Calculated properties

With DFT (PBE), we obtain for the (001) surface of B20 PtAl (space group P213) (4.9 Å film) a work function of 4.70 eV.

With optB88-vdW, we obtain for Bi3 Pt2 Sb1(0001) (space group R-3, no. 148) (film thickness 11.9 Å) a work function of 4.36 eV.

With DFT (PBE), we obtain for the (110) surface of B2 RuAl (space group Pm-3m) (10.5 Å film) a work function of 4.72 eV.

Calculations on a (10-10) film of TaN (about 8 Å thick, with Mo for the outermost Ta) with DFT (PBE) yield a work function of 4.09 eV.

Calculations on Au1 Cu1 Sn2(11-20) (space group P-3m1, no. 164) (film thickness 6.5 Å) with DFT (PBEsol) yield a work function of 4.41 eV.

Calculations on the (101) surface of Pt2Si (space group I4/mmm) (9.9 Å film) with DFT (PBE) yield a work function of 4.95 eV. In the lab, Pt2Si (I4/mmm) shows a work function of 5.17 eV (photoemission in ultrahigh vacuum).

With DFT (PBE), we obtain for K1 Mn1 P1(100) (space group P4/nmm, no. 129) (film thickness 3.8 Å) (remark: not the ground state) a work function of 3.29 eV.

With DFT (PBE), we obtain for a neutral selenium-on-germanium antisite defect (Se<sub>Ge</sub>) (next to 1 S and 2 Se) in a sheet of Ge2 S1 Se1 (periodic cell with 32 atoms) a work function of 4.27 eV.

Calculations on Cr1 N2 Ti1(110) (space group P4/mmm, no. 123) (film thickness 8.3 Å) with DFT (r2SCAN) yield a work function of 3.25 eV.

With DFT (PBEsol), we obtain for the (110) surface of Cu (space group Fm-3m) (3.9 Å film) a work function of 4.53 eV. In experiments on it, the work function is 4.48 eV (single crystal, (110) face, photoelectric yield).

Calculations on As1 Nb1(100) (space group I4<sub>1</sub>md, no. 109) (film thickness 6.9 Å) with hybrid DFT (HSE06) yield a work function of 4.73 eV.

With DFT (r2SCAN), we obtain for Mo3 W4(110) (space group I4/mmm, no. 139) (film thickness 6.7 Å) a work function of 4.79 eV.

With DFT (PBE), we obtain for Ir1 O4 Ti1(010) (space group Cmmm, no. 65) (film thickness 13.1 Å) a work function of 5.92 eV.

Calculations on the (001) surface of tetragonal WSi2 (space group I4/mmm) (11.7 Å film) with DFT (PBE) yield a work function of 4.49 eV. In the lab, WSi2 (I4/mmm) shows a work function of 4.7 eV (300 K).

Calculations on C3 Nb1 Ta2(110) (space group I4/mmm, no. 139) (film thickness 8.9 Å) with PW91 yield a work function of 3.43 eV.

Calculations on a (100)-oriented film of O2 Sn1 (around 12 angstroms thick, outermost oxygen swapped out for sulfur) with DFT (PBEsol) (remark: doubtful) yield a work function of 6.08 eV.